First-principles data

* trigonal Cr<sub>2</sub>MoVN<sub>4</sub> [P3m1], +1.6% biaxial strain parallel to (0001): HSE06 cell volume per atom 8.7 Å³ per atom
* Ba3FeBi2O9 [P-3m1]: r2SCAN cell volume per atom 14.9 Å³ per atom
* TaRuN [P4/nmm]: r2SCAN cell volume per atom 11.9 Å³ per atom
* orthorhombic Si<sub>2</sub>N<sub>2</sub>O (disilicon dinitride oxide) [Cmc2<sub>1</sub>]: PET-OMat-S (machine-learned potential) cell volume per atom 12.2 Å³ per atom [measured: volume = 11.81 Å³/atom (diffraction)]
* hexagonal Ti<sub>2</sub>Te [P6<sub>3</sub>/mmc]: rev-vdW-DF2 cell volume per atom 20.4 Å³ per atom
* BaSrSeTe [R3m]: PBEsol+D3 cell volume per atom 34.9 Å³ per atom
* tetragonal CaMgSb [I4/mmm]: PBEsol cell volume per atom 26.0 Å³ per atom
* Si7C [Pmm2], -1.6% uniaxial strain along [100]: MEAM (force field) cell volume per atom 17.4 Å³ per atom
* monoclinic ordered In<sub>2</sub>Se<sub>2.5</sub>S<sub>0.5</sub> [Cm]: r2SCAN+D3(BJ) cell volume per atom 25.5 Å³ per atom
* monoclinic ordered GeS<sub>0.5</sub>Te<sub>0.5</sub> [Cm], -0.5% biaxial strain parallel to (001): PET-MAD-S 1.6 (machine-learned potential) (remark: doubtful: it relaxed to a cell whose proportions differ from the given one's by over 8%) cell volume per atom 24.8 Å³ per atom
* scheelite erbium orthovanadate: MACE-MPA-0 (machine-learned potential) cell volume per atom 12.1 Å³ per atom [measured: ErVO4 (I41/amd): volume = 13.17 Å³/atom (diffraction)]
* trigonal HfNb<sub>2</sub>Mo<sub>3</sub>N<sub>6</sub> [P312]: LDA cell volume per atom 10.2 Å³ per atom